HSE06 run on PtCoNi in P3m1, No. 156 finished: volume per atom = 13.2 Å3/atom
optPBE-vdW run on monoclinic CoGe in C2/m, No. 12 finished: volume per atom = 13.5 Å3/atom
MACE-MPA-0 (machine-learned potential) run on ScSn₂TaO₆ in P4/mmm, No. 123 finished: volume per atom = 13.8 Å3/atom
MACE-MPA-0 (machine-learned potential) run on Zr₂HfPdSi₄ in Pm, No. 6, +1.2% strain applied along the [100] axis finished: volume per atom = 17.0 Å3/atom
r2SCAN run on MnSn₂TaO₈ in Cmmm, No. 65 finished: volume per atom = 11.6 Å3/atom
PBEsol run on In₄GaN₅ in I4̄, No. 82, biaxial ε_∥ = +1.2%, (001) plane finished: volume per atom = 14.7 Å3/atom
PBEsol run on Ti₂W₅ in C2/m, No. 12, -1.6% strain applied along the [010] axis finished: volume per atom = 15.6 Å3/atom
PBEsol run on CuTiF6 in P-31c finished: volume per atom = 12.1 Å3/atom
r2SCAN run on Ti₂Ru₇ in Fmmm, No. 69, +1.5% strain applied along the [001] axis finished: volume per atom = 14.6 Å3/atom
r2SCAN run on HfTi₃Si₄ in Pmmm, No. 47, -2% strain applied along the [100] axis finished: volume per atom = 15.1 Å3/atom
r2SCAN run on Rb₃K₂LiSb₂ in R3̄m, No. 166 finished: volume per atom = 39.8 Å3/atom
PET-MAD-S 1.6 (machine-learned potential) run on Sr₂TeSe in P4/mmm, No. 123 finished: volume per atom = 30.7 Å3/atom
MACE-MPA-0 (machine-learned potential) run on Zn₇S₅Se₂ in C2/m, No. 12 finished: volume per atom = 17.4 Å3/atom
r2SCAN run on TaCo₃ in I4/mmm, No. 139 finished: volume per atom = 11.7 Å3/atom [measured: TaCo3 (Pm-3m): volume 12.36 Å³/atom (diffraction)]
r2SCAN run on LaZn₄Ga₂ in Cmmm, No. 65, at 20 gigapascals finished: volume per atom = 15.2 Å3/atom
PBEsol run on La₂Co₂Ge in R3̄m, No. 166 finished: volume per atom = 23.7 Å3/atom
MS-B86bl run on NbRuMo₄ in Cmmm, No. 65 finished: volume per atom = 15.6 Å3/atom
MACE-MPA-0 (machine-learned potential) run on Lu₂AsBi in P4/nmm, No. 129 finished: volume per atom = 29.8 Å3/atom
HSE12 run on NiAs-type NbS, -1.5% strain applied along the [11̄00] axis finished: volume per atom = 15.1 Å3/atom [measured: unstrained NbS (P63/mmc): volume 15.42 Å³/atom (diffraction)]
HSE06 run on NbAl₆ in C2/m, No. 12, +0.8% strain applied along the [001] axis finished: volume per atom = 16.6 Å3/atom
PET-OMAD-S (machine-learned potential) run on Ag₃P₁₁ in Cm, No. 8 finished: volume per atom = 19.8 Å3/atom [measured: volume 20.31 Å³/atom (diffraction)]
optB88-vdW run on Pb₄Sn₂Se₅Te in P3m1, No. 156, at 4 gigapascals finished: volume per atom = 28.7 Å3/atom
r2SCAN run on Ti₃MnFe₂ in P4/mmm, No. 123 finished: volume per atom = 13.0 Å3/atom
r2SCAN run on Y₄AuAl₃ in Pmm2, No. 25 finished: volume per atom = 24.6 Å3/atom